Calculated properties

DFT-LDA gives hexagonal Pd2Ge a cell volume per atom of 14 Å³/atom. r2SCAN meta-GGA gives MnO2 (#58) (at a pressure of 4.5 GPa) a lowest ω_opt(Γ) (< 0 if imaginary) of 145.2 1/cm. r2SCAN meta-GGA gives MgGeO3 (#155) a calculated band gap of 3.9 eV. Experiment gives MgGeO3 (Pbca) an optical gap of 5.68 eV (polycrystal, 295 K, diffuse reflectance). PET-OMat-S (machine-learned potential) predicts that RuPt3Ni2 (#156) has a G_Hill of 59.66 GPa, a Hill-averaged Young's modulus of 165.0 GPa, a c11 of 370.0 GPa, a c12 of 188.5 GPa, a c13 of 167.7 GPa and a c33 of 329.5 GPa. DFT (PBEsol) predicts that TeO2 (#43) (remark: doubtful: it relaxed to a cell whose proportions differ from the given one's by over 8%) has a cell volume per atom of 15 Å³/atom. Measurements on TeO2 (P41212) find a volume of 14.66 Å³/atom (diffraction). HSE06 hybrid DFT predicts that HfZrPd2 (#47) has a cell volume per atom of 19 Å³/atom. HSE03+SOC gives La2GaSi2 (#71) a calculated band gap of 0.0 eV. HSE06 hybrid DFT predicts that BaSrIn (#216) has a lowest ω_opt(Γ) (< 0 if imaginary) of 87.23 1/cm. PET-OMat-S (machine-learned potential) gives ScTiRe4 (#216) a cell volume per atom of 17 Å³/atom. HSE06 hybrid DFT gives Mn3CdN (Pm-3m) (remark: not the ground state) a lowest ω_opt(Γ) (< 0 if imaginary) of 139.1 1/cm. SevenNet-l3i5 (machine-learned potential) predicts that LiCo2P2 (#139) has a formation energy of -0.7 eV/atom. r2SCAN meta-GGA gives Ti2N (#194) a cell volume per atom of 13 Å³/atom. Measurements on Ti2N (I41/amd) find a volume of 12.58 Å³/atom (diffraction). DFT (PBEsol) gives LaTaO4 (#13) a calculated band gap of 3.9 eV. r2SCAN meta-GGA predicts that Hg5S3Te2 (R3m) has a ρ_calc of 7.591 g/cm3, an average nearest-neighbour interatomic distance of 2.638 Å, a unit-cell parameter a of 4.371 Å, a unit-cell parameter c of 53.71 Å and a ⟨d⟩ from the Hg site to its 4 NNs of 2.686 Å. rev-vdW-DF2 predicts that YBi2O4Br (#123) has a cell volume per atom of 17 Å³/atom. As measured, it has a volume of 17.10 Å³/atom (diffraction). DFT (PBEsol) gives RhSn2 (#225) (+2% equibiaxial strain in (001), other strain components zero) an electronic DOS in a window of about ±0.2 eV centered on the Fermi energy of 0.411 states/eV per atom, a mean carrier speed at the Fermi energy of 8.000 10⁵ m/s, an E(ε) − E(0) of 12.46 meV atom⁻¹ and a half-trace of the in-plane stress tensor (compression negative) of 4.566 GPa. r2SCAN+D3(BJ) predicts that TiMo3S6Te2 (#156) ((0001) biaxial strain, ε = +3%) has an electronic DOS in a window of about ±0.4 eV centered on the Fermi energy of 0.227 states/eV per atom, an E(ε) − E(0) of 24.37 meV atom⁻¹ and a half-trace of the in-plane stress tensor (compression negative) of 6.189 GPa. DFT (PBEsol) gives KMgZnBO3Br2 (#146) a cell volume per atom of 23 Å³/atom. r2SCAN meta-GGA predicts that PtAu (#166) has a (ρλ)_ab of 7.500 10⁻¹⁶ Ω m² and a ρ0λ along c of 11.98 10⁻¹⁶ Ω m². evGW@r2SCAN gives Na2YBiTe4 (#10) ((100) biaxial strain, ε = +1%) a calculated min. direct gap of 2.382 eV. rVV10 gives Sb2AsBi9 (#1) a ρ_calc of 8.528 g/cm3, an average nearest-neighbour interatomic distance of 3.008 Å, a unit-cell parameter a of 6.627 Å, a lattice parameter b of 7.958 Å, a unit-cell parameter c of 9.074 Å and a mean first-shell distance at the Bi site of 3.075 Å. DFT-LDA predicts that As2S2Se (R-3m) (remark: without LO-TO splitting) has a highest optical phonon frequency at Γ of 321 1/cm. MS1 gives BaPd2P2 (#139) a formation energy of -0.8 eV/atom. optPBE-vdW gives Mo2IrRh (I4/mmm) a formation energy of -0.3 eV/atom. optB88-vdW predicts that ZrAuAl (Cmcm) has an electronic DOS in a window of about ±0.4 eV centered on the Fermi energy of 0.730 states/eV per atom. PET-OMat-S (machine-learned potential) gives Co2NiAl (P4/mmm) (-2% uniaxial strain along [110]) a cell volume per atom of 11 Å³/atom. DFT (PBEsol) predicts that Fe2Ga2Ge (#164) (remark: not the ground state) has a bulk modulus K of 120 GPa. DFT-LDA predicts that MgScNi4 (F-43m) has a formation energy of -0.5 eV/atom. PET-OMAD-S (machine-learned potential) gives Pb2Sn2Se2TeS (Cm) (-1.6% uniaxial strain along [010]) (remark: without LO-TO splitting) a highest optical phonon frequency at Γ of 167 1/cm. DFT (PBEsol) gives Zn8SSe7 (P3m1) a lowest ω_opt(Γ) (< 0 if imaginary) of 25.57 1/cm, an orientation-averaged phonon thermal conductivity at room temperature of 13.50 W/(m·K), a κ_lat ⊥ c at room temperature of 14.13 W/(m·K), a c-axis κ_lat at room temperature of 12.25 W/(m·K) and an isotropic average of the lattice thermal conductivity tensor at room temperature in the absence of isotopic disorder of 14.01 W/(m·K). r2SCAN meta-GGA gives Mg2SSe (#122) a c33 of 69.74 GPa, a c44 of 29.31 GPa, a Poisson's ratio (Hill) of 0.342, an aggregate compressional wave velocity VP of 5.471 km/s, a shear sound speed (polycrystalline) of 2.680 km/s and a Debye characteristic temperature from elastic data of 309.4 K. DFT (PBEsol) predicts that Pd3Cu (#47) (remark: without LO-TO splitting) has a highest optical phonon frequency at Γ of 231 1/cm.